Computed values

DFT-PBEsol gives Hg<sub>7</sub>Se<sub>2</sub>Te<sub>5</sub> in R3m, rhombohedral (remark: without LO-TO splitting) a highest optical phonon frequency at Γ of 161 cm^-1.
DFT-PBEsol gives CdAl<sub>4</sub>P<sub>4</sub>Te in R3m, rhombohedral (-2% uniaxial strain along [11-20]) an elastic strain energy of 2.937 meV atom⁻¹ and a uniaxial tensile stress (negative in compression) of -2.062 GPa.
rev-vdW-DF2 gives ScGaN<sub>2</sub> in Pmc2<sub>1</sub>, orthorhombic a cell volume per atom of 12.9 Å3/atom.
DFT-PBEsol predicts that ZrTa2NbSi2 in Cm has a room-temperature resistivity of 32.3 uOhm cm.
DFT-r2SCAN predicts that TaTiMo2Si4 in Pm has an EPC constant λ of 0.432 and an electronic mean free path ℓ at 300 K of 3.910 nm.
DFT-PBEsol predicts that Mg<sub>2</sub>CdSc<sub>6</sub>Ga<sub>3</sub> in Cmmm, orthorhombic has a near-Fermi-level density of states (DOS, window half-width ≈ 0.4 eV) of 0.737 states/eV per atom.
PET-OMAD-S (machine-learned potential) gives SnPbYI<sub>7</sub> in Cm, monoclinic a G<sub>Hill</sub> of 6.88 GPa, a Young's modulus (Voigt–Reuss–Hill average) of 16.97 GPa, a Poisson's ratio (Voigt–Reuss–Hill average) of 0.234, a speed of sound (longitudinal, polycrystalline) of 1.910 km/s, a transverse sound velocity v<sub>t</sub> of the polycrystalline aggregate of 1.126 km/s and a Debye temperature (elastic) of 108.7 K.
DFT-r2SCAN gives B<sub>2</sub>PN in P-4m2, tetragonal an electron effective mass m* of 0.31 m_e.
DFT (LDA) gives MgSnBr6 in R-3 (+3% biaxial strain in the (0001) plane) a cell volume per atom of 27.5 Å3/atom.
r2SCAN0 gives MgZnO2 in P4/nmm (at 2 GPa) a theoretical band-gap energy of 5.11 eV. Experimentally, MgZnO2 (alloy, P63mc) has a band gap of 4.5 eV (film).
AM05 predicts that CrAu<sub>8</sub> in I4/mmm, tetragonal has a theoretical band-gap energy of 0.00 eV.
DFT-r2SCAN predicts that InAl<sub>4</sub>N<sub>4</sub>Sb in R3m, rhombohedral has a formation energy per atom of -0.86 eV atom⁻¹.